[r²SCAN] Sc5NiN6 (P-3m1): largest local spin magnetic moment μ_spin = 0.800 μ_B
[LDA] TiMoS2Te2 (P-6m2): atomic volume = 20.7 Å^3/atom
[HSE06@PBE] MgCd5Se6 (P3m1): calculated E_g (direct) = 1.643 eV
[PBE] TaAs (P63/mmc): polycrystalline longitudinal sound velocity = 5.035 km/s, polycrystalline transverse sound velocity = 2.891 km/s, Debye temperature from elastic wave velocities = 368.0 K
[PBE] PtPd2NiSi4 (Pm), +0.8% biaxial strain in the (100) plane: lattice parameter along the a axis = 5.477 angstrom, cell length b = 3.516 angstrom, lattice parameter c = 6.059 angstrom, mass density = 8.240 g cm⁻³, mean distance to the closest neighbouring atom = 2.400 angstrom, distance from platinum to the closest atom in its first coordination shell = 2.476 angstrom
[MACE-MPA-0+D3(BJ) (machine-learned potential)] 1T-tin diselenide (P-3m1), ε_biax = -1.5% in the (0001) plane: elastic strain energy = 4.419 meV per atom, ⟨σ_∥⟩ (tension positive) = -1.885 GPa
[optB88-vdW] LaYFe2O6 (P4/mmm): magnetic moment per atom = 0.54 μB/atom
[r2SCAN+D3(BJ)] TiPtSSe3 (P3m1): ΔH_f = -0.92 eV per atom
[LDA] YHF2 (P4/mmm): low-frequency dielectric constant = 7.5
[r²SCAN] Al8P3As5 (Amm2): electron band mass = 0.32 m_e
[PBE+D3(BJ)] Cd2PI (R3m), ε_biax = -1% in the (0001) plane: elastic strain energy = 2.233 meV per atom, ⟨σ_∥⟩ (tension positive) = -1.005 GPa
[LAK] TaNbN2 (P-6m2), ε_biax = +2% in the (0001) plane: near-Fermi-level density of states (DOS, window half-width ≈ 0.2 eV) = 0.175 states/eV per atom, mean magnitude of the group velocity on the Fermi surface = 4.499 10⁵ m/s
[PBE] GeSi3O8 (Immm), +2.25% biaxial strain in the (001) plane, other dimensions held: calculated E_g (direct) = 3.301 eV
[LDA] CsCl-type cobalt monosilicide: near-Fermi-level density of states (DOS, window half-width ≈ 0.2 eV) = 0.995 states/eV per atom, mean magnitude of the group velocity on the Fermi surface = 2.722 10⁵ m/s, largest local spin magnetic moment μ_spin = 0.046 μ_B, spin polarization near the Fermi level = -51.56 %
[revPBE] InVP2Cl2 (Pm), +1% biaxial strain in the (100) plane: largest local spin magnetic moment μ_spin = 1.730 μ_B
[PBE] Y6ScInN8 (P2/m), +1% biaxial strain in the (001) plane: calculated bandgap = 0.51 eV
[PBEsol] rock-salt tin selenide: polycrystalline longitudinal sound velocity = 3.999 km/s, polycrystalline transverse sound velocity = 2.285 km/s, Debye temperature from elastic wave velocities = 254.6 K [experiment: SnSe (Pnma): transverse speed of sound 1250 m/s (ultrasonic pulse echo); SnSe (orthorhombic distorted rock salt, Pnma): Debye temperature 188 K (300 K); SnSe (α, Pnma): longitudinal speed of sound 2717 m/s]
[PBEsol+U] LiCuCl2 (P4/mmm): calculated bandgap = 1.97 eV
[r²SCAN] Ta2S5 (Pmmn) (remark: doubtful: it includes the strain energy of another functional's geometry): ΔH_f = -0.86 eV per atom
[vdW-DF-C09] I2O5 (P21/c): electron band mass = 0.76 m_e
[PET-MAD-S 1.6 (machine-learned potential)] TaSnS4, freestanding sheet, cell parameters taken from TaSnSe4 (remark: without LO-TO splitting): ω_max(Γ) = 345 1/cm
[PBEsol] Hf2GeSiO8 (I-4), under 6 GPa pressure: lattice parameter along the a axis = 4.748 angstrom, lattice parameter c = 10.30 angstrom, mass density = 8.378 g cm⁻³, mean distance to the closest neighbouring atom = 1.777 angstrom, distance from hafnium to the closest atom in its first coordination shell = 2.079 angstrom, maximum distance from Hf to its first-shell neighbors = 2.249 angstrom
[PBE0] Ba2TiSnO6 (P4/mmm), under 3 GPa pressure: calculated bandgap = 4.04 eV
[WC] niobium nitride (Fm-3m): compression modulus = 326 GPa [experiment: bulk modulus 348 GPa]
[SCAN] manganese aluminate spinel (remark: not the ground state): largest local spin magnetic moment μ_spin = 4.466 μ_B [experiment: ordered moment 3.7 μB (spinel, for Mn, neutron diffraction)]
[RPBE] LaNiCoGe2 (I-4m2): near-Fermi-level density of states (DOS, window half-width ≈ 0.2 eV) = 0.642 states/eV per atom, spin polarization near the Fermi level = -7.34 %, largest local spin magnetic moment μ_spin = 0.983 μ_B
[SCAN] Si5C3Ge2 (I-4m2), ε_biax = -1.6% in the (001) plane: calculated bandgap = 0.00 eV
[PBEsol] KAuS5 (Ibam), +2.4% [010]/[001] shear strain (remark: doubtful: the differences between the cells may be largely numerical noise or rounding): electron band mass = 0.84 m_e
[HSE06@PBE] alpha-germanium monosulfide, uniaxial [001] strain of +2%: calculated bandgap = 1.74 eV [experiment: unstrained GeS (Pnma): band gap 1.59 eV (single crystal, room-temperature absorption)]
[SevenNet-l3i5 (machine-learned potential)] CoNiO2 (P2/m), ε_biax = -2.4% in the (001) plane (remark: doubtful: it relaxed to a cell whose proportions differ from the given one's by over 8%): elastic strain energy = 10.43 meV per atom, ⟨σ_∥⟩ (tension positive) = -7.767 GPa
[HSE06@PBE] monoclinic gallium(III) sulfide (Cc): calculated bandgap = 2.93 eV [experiment: band gap 3.2 eV]
[PBE] Na2CdPb (F-43m): atomic volume = 26.4 Å^3/atom [experiment: volume 25.22 Å³/atom (diffraction)]